First-principles data

Calculations on BiFrMn in #129 (in the FrMnSb lattice) with PBEsol yield a highest spin moment of any atom of 3.826 μB and an orbital moment of the most magnetic element of 0.105 μB. Calculations on rock-salt InSb in Fm-3m (at 1 GPa) with LDA yield an atomic volume of 26.0 Å^3/atom. In the lab, InSb (F-43m) at ambient pressure shows a volume of 33.98 Å³/atom (diffraction). Calculations on AgCu$_{21}$Ir$_2$ in #10 with PET-OMat-S (machine-learned potential) yield a formation enthalpy of 0.06 eV per atom. With vdW-DF3-opt2, we obtain for S$_3$Sr in #113 a formation enthalpy of -1.25 eV per atom. Calculations on BCr$_2$ in #140 (-1% equibiaxial strain in (001)) with r2SCAN+rVV10 yield a density of states within about 0.2 eV of the Fermi energy of 0.719 states/eV per atom, a ΔE vs. the undeformed cell of 3.417 meV atom⁻¹ and an average of the two in-plane principal stresses (tension taken as positive) of -6.144 GPa. With r2SCAN+rVV10, we obtain for C$_8$H$_7$ClO$_2$Ru in #2 an atomic volume of 11.4 Å^3/atom. Calculations on CoPdS$_2$ in #187 with MACE-MPA-0 (machine-learned potential) yield a second-order elastic constant C$_{44}$ of 1.64 GPa, a Hill-averaged Poisson ratio of 0.438, an aggregate compressional wave velocity V$_P$ of 4.518 km/s, a transverse acoustic velocity v$_T$ in polycrystalline form of 1.496 km/s and a θ$_D$ from the mean sound velocity of 204.7 K. Calculations on AgMo in #51 with MACE-MPA-0 (machine-learned potential) yield a formation enthalpy of 0.47 eV per atom. Calculations on LiY2RuO6 in C2/m (at 20 GPa) with PBEsol+DMFT yield a largest lasting magnetic moment of any d shell in the paramagnetic regime of 2.213 μB and a largest instantaneous d-shell magnetic moment of 2.554 μB. With r2SCAN, we obtain for As$_4$CaCo$_4$La in #123 an atomic volume of 16.8 Å^3/atom. Calculations on AsLaSbZn$_2$ in #129 with r2SCAN yield a formation enthalpy of -0.56 eV per atom. With PBEsol, we obtain for Ni$_3$PtTa$_8$ in #72 a formation enthalpy of -0.30 eV per atom. Calculations on CdMgPb$_2$S$_6$Sn$_2$ in #5 with r2SCAN yield a mass density of 5.749 g/cm3, a mean nearest-neighbour (NN) spacing of 2.717 Å, a unit cell dimension a of 7.038 Å, a b of 12.27 Å, a lattice parameter c of 7.032 Å and a conventional-cell β of 111.0 degrees. Calculations on O$_2$S$_3$Sb$_3$ in #139 (-4.5% equibiaxial strain in (001)) with r2SCAN+D3(BJ) yield an average of the two in-plane principal stresses (tension taken as positive) of -11.62 GPa. With LDA, we obtain for S$_2$Se$_2$SnTi in #2 (remark: doubtful: it includes the strain energy of another functional's geometry) a formation enthalpy of -0.84 eV per atom. Calculations on CaNb$_2$O$_6$Sr in #31 with r2SCAN yield a distance from strontium to the furthest atom in its first coordination sphere of 2.795 Å. Calculations on NiRh$_2$Zr in #47 with PBEsol (remark: doubtful: it relaxed to a cell whose proportions differ from the given one's by over 8%) yield a formation enthalpy of -0.62 eV per atom. With HSE06, we obtain for V2CrS4Se2 in P3m1 a highest spin moment of any atom of 1.120 μB. Calculations on orthorhombic GeN$_2$Zn (uniaxially strained by +1% along [001]) with PBEsol+D3(BJ) yield a directionally averaged hole effective mass (harmonic mean) of 0.487 m_0. With PBEsol, we obtain for O$_7$P$_2$Zn$_2$ in #14 a lowest zone-center optical phonon frequency (negative if imaginary) of 62.13 cm-1, a one-third of the trace of the high-frequency dielectric tensor of 3.180 and a polarization-averaged long-wavelength refractive index of 1.783. Calculations on FeMn$_2$Pd$_6$ in #69 with PBEsol (remark: not the ground state) yield a unit cell dimension a of 3.917 Å, a b of 11.01 Å, a lattice parameter c of 11.79 Å, a mass density of 10.51 g/cm3 and a mean nearest-neighbour (NN) spacing of 2.620 Å. With WC, we obtain for Ni$_4$Si$_3$Sn in #35 (remark: doubtful: it includes the strain energy of another functional's geometry) a formation enthalpy of -0.30 eV per atom. Calculations on CoNiSi$_2$ in #4 (+2.4% equibiaxial strain in (010)) with BLYP (remark: doubtful: the average over energy may be far from the value at the Fermi level itself, and can even change the other way) yield a density of states within about 0.2 eV of the Fermi energy of 0.405 states/eV per atom. With r2SCAN+D4, we obtain for C$_{10}$H$_8$N$_6$ in #14 ([100], [010] shear strain component = +2.25%) a m$_e$* of 4.54 m_0.